Within revTPSS, Na2RuBr6 in R-3 (on the lattice of Ag2RuBr6) is found to have a net spin moment of 0.22 Bohr magnetons per atom.
orthorhombic La₂Cu₂AlInGa₄ in No. 25 (+1.5% biaxial strain in the (100) plane) was studied in r²SCAN, where its volume per atom equals 20.3 Å³ per atom.
Within HSE06+D3(BJ), orthorhombic HoSCl in No. 59 (-0.75% uniaxial strain along [001]) (remark: doubtful) is found to have a calculated energy band gap of 3.68 eV.
orthorhombic Mo₂RhCu₅ in No. 38 (on the lattice of Mo2RhCo5) was studied in r²SCAN, where its electronic DOS in a window of about ±0.2 eV centered on the Fermi energy equals 0.637 states/eV per atom.
Within LDA, 1T-PdSe₂ in No. 164 is found to have a volume per atom of 18.7 Å³ per atom. In the lab, PdSe2 (Pbca) shows a volume of 21.20 Å³/atom (diffraction).
Within HISS, monoclinic C₂₈H₁₆S₂ in No. 14 (at 6 GPa) is found to have a calculated energy band gap of 2.17 eV.
cubic V in No. 223 was studied in PBEsol, where its electronic DOS in a window of about ±0.2 eV centered on the Fermi energy equals 1.361 states/eV per atom.
monoclinic Nb₂NiAs in No. 11 was studied in PET-OMat-S (machine-learned potential), where its Voigt–Reuss–Hill shear modulus equals 65.80 GPa, its aggregate Young's modulus Y (VRH) equals 176.2 GPa, its isotropic Poisson ratio (VRH) equals 0.339, its longitudinal wave speed cL in a polycrystal equals 5.649 km/s, its polycrystalline transverse sound velocity equals 2.788 km/s and its ΘD (elastic) equals 372.4 K.
Within BLYP, K2PdNiH6 in P-3m1 is found to have an electronic DOS in a window of about ±0.2 eV centered on the Fermi energy of 0.070 states/eV per atom.
Within vdW-DF-C09, monoclinic SrPt₂Zn₃ in No. 12 (remark: doubtful: it includes the strain energy of another functional's geometry) is found to have an energy difference ΔE with respect to the P6/mmm phase of 76.29 meV per atom.
Within optB88-vdW, SnSiTe3 in P-31m (+1.5% biaxial strain in the (0001) plane) is found to have an electronic DOS in a window of about ±0.2 eV centered on the Fermi energy of 0.462 states/eV per atom.
Within LDA, Sr2CoNbO6 in Fm-3m (remark: doubtful) is found to have an electron band mass of 0.45 m_e.
Within PET-OMat-S (machine-learned potential), orthorhombic Co₆Zn₂CdSi₃ in No. 65 is found to have a formation energy of -0.30 eV atom⁻¹.
monoclinic ZrMo₂Se₄Te₂ in No. 8 (-1.5% biaxial strain in the (010) plane) was studied in r²SCAN+rVV10, where its length of lattice vector a equals 13.51 Å, its b equals 3.512 Å, its c lattice constant equals 10.37 Å, its theoretical density equals 6.714 g/cm³, its ⟨dNN⟩ equals 2.598 Å and its shortest Se nearest-neighbour distance equals 2.469 Å.
Within r²SCAN, tetragonal Pu₂SOF₂ in No. 115 (P-4m2 order with 100% unlike pairs) is found to have a net spin moment of 1.67 Bohr magnetons per atom.
tetragonal Nb₂Co₅NiAl₄ in No. 139 was studied in PET-OMat-S (machine-learned potential), where its formation energy equals -0.45 eV atom⁻¹.
ZrNi2Sb in P63/mmc was studied in r²SCAN, where its compression modulus equals 159 GPa.
Within PBEsol, cubic antiperovskite Ca₃GeO in No. 221 (+1% biaxial strain in the (001) plane) is found to have a volume per atom of 20.8 Å³ per atom. As measured, unstrained Ca3GeO (Pm-3m) has a volume of 21.14 Å³/atom (diffraction).
Within MACE-MPA-0 (machine-learned potential), tetragonal ZnCoC₄N₄Se₄ in No. 82 is found to have a Voigt–Reuss–Hill shear modulus of 3.92 GPa, an aggregate Young's modulus Y (VRH) of 9.60 GPa, a C11 of 17.51 GPa, a C12 of -1.04 GPa, a C13 of 3.49 GPa and a C33 of 7.28 GPa.
Au2CuAgIn4Te8 in Amm2 (+2% biaxial strain in the (001) plane) was studied in r²SCAN, where its volume per atom equals 33.1 Å³ per atom.
TiLiAu in I4mm (on the lattice of TiPdAu) was studied in mTASK, where its net spin moment equals 0.45 Bohr magnetons per atom.
Within r²SCAN+rVV10, triclinic C₄H₈N₁₀O₈ in No. 2 (at 6 GPa) (remark: doubtful) is found to have an electron band mass of 3.73 m_e.
Within PET-OMat-S (machine-learned potential), rhombohedral Ca₈InN₄ in No. 166 is found to have a formation energy of -0.71 eV atom⁻¹.
Within PBEsol, SrCa2Ga4 in Immm is found to have a volume per atom of 25.4 Å³ per atom.
Within CHGNet 0.3.0 (machine-learned potential), rhombohedral HfTaV₂O₆ in No. 146 (at 10 GPa) is found to have a volume per atom of 11.3 Å³ per atom.
Within HSE06, tetragonal Sc₄TiCd₅ in No. 123 (+1% biaxial strain in the (110) plane, other dimensions held) is found to have a net spin moment of 0.14 Bohr magnetons per atom.
tetragonal SrNi₂Ge₂ in No. 139 was studied in rVV10, where its formation energy equals -0.49 eV atom⁻¹.
Within vdW-DF, orthorhombic AlBiS in No. 36 (-3% biaxial strain in the (001) plane, other dimensions held) is found to have a calculated energy band gap of 0.00 eV.
monoclinic Zr₄Pt₄SnGeSi₂ in No. 6 (+2.4% uniaxial strain along [001]) was studied in LDA, where its calculated energy band gap equals 1.06 eV.
Within HISS, tetragonal Ni₄GaSn₂Sb in No. 139 is found to have a volume per atom of 16.7 Å³ per atom.
Within GAM, cubic PbSiO₃ in No. 221 is found to have a formation energy of -1.44 eV atom⁻¹. Experiment gives PbSiO3 (phase not stated) a formation enthalpy of -1145.7 kJ/mol (298 K).
monoclinic ScVTa₂O₈ in No. 3 (-3% biaxial strain in the (001) plane) was studied in r²SCAN, where its maximum distance from O to its first-shell neighbors equals 2.110 Å and its strain along the (001) plane normal equals 2.711 %.